At the MACE-MPA-0 (machine-learned potential) level, calcite CaCO3 [R-3c] shows a lowest Γ-point phonon frequency excluding acoustic modes (imaginary reported as negative) of 109.9 cm⁻¹.
According to LDA, NbMnSi2 [Pmn21] has an electronic density of states near the Fermi level (within about 0.2 eV) of 0.645 states/eV per atom, a spin polarisation near the Fermi level of -1.00 % and a maximum spin magnetic moment on a single atom of 1.026 μ_B.
According to PBEsol, ScZrRu3Ni3 [P-4m2] (+1.6% uniaxial deformation along [110]) has an average transverse strain of -0.510 %.
At the PBEsol level, L12 Ni3Fe (+0.8% biaxial strain parallel to (110)) shows an electronic density of states near the Fermi level (within about 0.2 eV) of 0.752 states/eV per atom, a spin polarisation near the Fermi level of -59.99 %, a maximum spin magnetic moment on a single atom of 2.844 μ_B, a total energy per atom referenced to zero strain of 1.708 meV atom⁻¹ and an average in-plane normal stress (+ tensile, − compressive) of 3.414 GPa. Experiment gives unstrained Ni3Fe (Cu3Au type (L1_2), Pm-3m) an ordered moment of 2.97 μB (for Fe, 298 K, neutron diffraction and magnetization).
At the PBE level, TiHfCo2Si2 [P21/m] shows an enthalpy of formation of -0.83 eV atom⁻¹.
At the LDA level, a sheet of CuAlPBr (biaxial in-plane strain ε = -1%) (remark: doubtful) shows a work function Φ of 4.75 eV.
At the GFN1-xTB (tight binding) level, CSi9 [I-4] (remark: without LO-TO splitting) shows a highest-frequency Γ mode without LO–TO splitting of 522 cm⁻¹.
According to PBEsol, Pb2ZrTiO6 [I4/m] (-0.8% biaxial strain parallel to (001)) has a strain perpendicular to the (001) plane of 0.640 %.
At the PBE level, NaFe2O3 [P-3m1] (+0.75% uniaxial deformation along [1-100]) (remark: not the ground state) shows a net spin moment of 1.50 μ_B/atom.
According to PBE+U, Mn9Co2ZnO16 [C2] has an enthalpy of formation of -1.93 eV atom⁻¹.
At the PBE level, LuGaAl2O6 [R3] shows a hole conductivity effective mass (directional harmonic mean) of 1.796 m₀, a Voigt–Reuss–Hill shear modulus of 85.23 GPa, a polycrystalline Young's modulus (Hill) of 221.2 GPa, a second-order elastic constant C11 of 338.6 GPa and a second-order elastic constant C12 of 161.3 GPa.
According to PBE+D3, Ga2AlAs2P [I-4m2] has a second-order elastic constant C13 of 50.44 GPa, a second-order elastic constant C33 of 111.4 GPa, a second-order elastic constant C44 of 55.91 GPa, a νH of 0.242, an empirically estimated Vickers hardness of 6.662 GPa and a longitudinal wave speed cL in a polycrystal of 5.500 km/s.
At the SevenNet-0 (machine-learned potential) level, In6AlAs7 [I-4m2] (remark: without LO-TO splitting) shows a highest-frequency Γ mode without LO–TO splitting of 309 cm⁻¹.
At the LDA level, S [P3121] shows a second-order elastic constant C33 of 134.9 GPa, a second-order elastic constant C44 of 21.88 GPa, a νH of 0.288, a longitudinal wave speed cL in a polycrystal of 3.872 km/s, a polycrystalline shear wave velocity of 2.112 km/s and a Debye temperature (elastic) of 253.2 K. As measured, S (Fddd) has a Debye temperature of 165 K (for 0 to 10 K). As measured, S (amorphous, glassy) has a Poisson's ratio of 0.379 (273 K).
According to rev-vdW-DF2, atokite (Pd3Sn) (uniaxial ε_[111] = +1%, ε⊥ = 0) has a total energy per atom referenced to zero strain of 1.265 meV atom⁻¹ and a uniaxial tensile stress (negative in compression) of 2.535 GPa.
At the r2SCAN level, ScYAl2As4 [I4/mmm] shows a ρ of 4.815 g/cm^3, an average nearest-neighbor distance of 2.733 angstrom, an a-axis length of 5.494 angstrom, a lattice constant c of 11.14 angstrom and an average distance from the Y site to its 6 nearest neighbors of 2.785 angstrom.
According to SevenNet-l3i5 (machine-learned potential), YZn5 [P6/mmm] has an average volume per atom of 17.2 Å³/atom. Measurements on it find a volume of 17.00 Å³/atom (diffraction).
At the PET-OMAD-S (machine-learned potential) level, HfTiSi4 [Amm2] (-1.5% biaxial strain parallel to (010)) shows an average volume per atom of 14.7 Å³/atom.
At the LDA level, V3PdZn8 [P4/mmm] (remark: not the ground state; doubtful: it includes the strain energy of another functional's geometry) shows an enthalpy of formation of -0.03 eV atom⁻¹.
According to HSE06@PBE, sinoite (Si2N2O) (+3% uniaxial deformation along [010]) has a theoretical minimum direct band gap of 6.325 eV.
According to LAK, WO3 [Pbca] (+2% uniaxial deformation along [001]) (remark: doubtful) has a hole conductivity effective mass (directional harmonic mean) of 1.710 m₀.
According to MACE-MPA-0 (machine-learned potential), CuIr2P2I2 [F-43m] has an average volume per atom of 21.7 Å³/atom.
At the LDA level, HfGeO4 [Pc] shows an average volume per atom of 10.2 Å³/atom. As measured, HfGeO4 (I41/a) has a volume of 10.34 Å³/atom (diffraction).
According to SevenNet-l3i5 (machine-learned potential), LuInGa2O6 [P-3m1] has a bulk elastic modulus of 167 GPa.